compound  symmetry  case  theory  remark  result  lab value
Cu₃LiNa₂Cl₆  P31m  -  PBE  -  G_VRH 6.10 GPa; Young's modulus E in the Hill approximation 17.11 GPa; highest zone-center phonon frequency of the computed cell 374.4 cm-1; energy relative to the composition-weighted average of LiCuCl₂ and NaCuCl₂ in their P3m1 forms -4.056 meV atom⁻¹  -
Ba2ZrSnO6  P4/mmm  neutral Zr interstitial, 30-atom cell, from the pure elements  MACE-MPA-0 (machine-learned potential)  -  formation energy 4.99 eV  -
MoGeSi  I4mm  -  LDA  -  K_0 205 GPa  -
Sn4Se2TeS  C2/m  -  PBEsol  -  energy relative to the composition-weighted average of Sn₂SeTe and Sn₂SeS in their R-3m forms 14.32 meV atom⁻¹  -
RhTaO4  I41md  (110) surface, 4.7 Å film  r2SCAN  -  mean NN distance 1.912 angstrom; z_max − z_min of the slab's atomic positions 4.336 angstrom; minimum interatomic distance 1.825 angstrom  -
Cu₂NiPt  Pmm2  (110)-oriented surface, 8.5 Å thin film  PBEsol  -  surface energy γ 1.80 J m⁻²  -
CsAlS2  C2/c  -  LDA  -  volume 28.3 Å3/atom  -
YCl₃  C2/m  2D sheet, 2L  LDA  -  ionization energy 8.43 eV  -
GeSi₂N₄  Pm  oxygen-for-nitrogen substitution (ON) (site 4 of 8), substituted fraction x = 1/16  PBE+D3(BJ)  doubtful: it includes the strain energy of another functional's geometry  energy of substitution 1.11 eV  -
LaNi2Ge2  I4/mmm  -  PBEsol  -  electronic DOS in a window of about ±0.2 eV centered on the Fermi energy 0.823 states/eV per atom  -
Au5CuSn6  P-3m1  (10-10) surface, 11.2 Å film  r2SCAN  -  electronic DOS in a window of about ±0.2 eV centered on the Fermi energy 0.469 states/eV per atom  -
Ta2WMoSi8  Cmm2  -  r2SCAN  -  calculated band gap E_g 0.00 eV  -
Al₂In₂P₃As  R3m  neutral aluminum vacancy defect (VAl) (next to 3 As and 1 P), calculated in a cell of 32 atoms  r2SCAN  -  mean outward displacement of first-shell atoms from the defect site 0.045 angstrom; max. displacement of host atoms 0.348 angstrom  -
ordered Sn₁.₅Ge₁.₅N₄  Pm  -  PBEsol  -  lattice parameter a 8.161 angstrom; b 3.255 angstrom; c-axis lattice parameter 8.323 angstrom  -
KF  Fm-3m  -  SevenNet-0 (machine-learned potential)  -  heat of formation -2.71 eV atom⁻¹  formation enthalpy -567 kJ/mol (298.15 K, National Bureau of Standards evaluated thermochemical data)
Cu₂Th  P6/mmm  (11-20)-oriented surface, 10.8 Å thin film  r2SCAN  -  mean NN distance 2.657 angstrom; z_max − z_min of the slab's atomic positions 8.615 angstrom; minimum interatomic distance 2.459 angstrom  -
MnLi₂Cl₄  Fmmm  neutral lithium-on-manganese antisite defect (LiMn), calculated in a cell of 28 atoms  LDA  -  net spin magnetisation per cell 4.017 μB; maximum spin magnetic moment on a single atom 4.200 μB  -
Bi2Te3  R-3m  sheet, 1 layer  PBE+D3(BJ)  -  cleavage energy E_cl 0.46 J m⁻²  -
In₄CuAg  I422  (100)-oriented surface, 13.5 Å thin film  PBE+D3(BJ)  doubtful: it includes the strain energy of another functional's geometry  surface energy γ 0.86 J m⁻²  -
AlSc₂YN₄  R3m  neutral nitrogen vacancy defect (VN) (next to 3 Sc and 3 Y), 32-atom supercell, elemental reference states  PBEsol  -  formation energy 3.85 eV  -
AlInBAs₃  P3m1  neutral arsenic-on-indium antisite defect (AsIn), calculated in a cell of 24 atoms  PBE  -  mean outward displacement of first-shell atoms from the defect site 0.020 angstrom; max. displacement of host atoms 0.051 angstrom  -
Ta₃Hf₂  C2/m  (100)-oriented surface, 20.7 Å thin film  PET-OMAD-S (machine-learned potential)  -  surface energy γ 1.88 J m⁻²  -
beta-Si3N4  P63/m  (0001) surface, 4.4 Å film  PBEsol  -  mean NN distance 1.669 angstrom; z_max − z_min of the slab's atomic positions 3.617 angstrom; minimum interatomic distance 1.612 angstrom  -
Cs3OCl  P63/mmc  -  PBE  -  average electron effective mass 0.40 m_e  -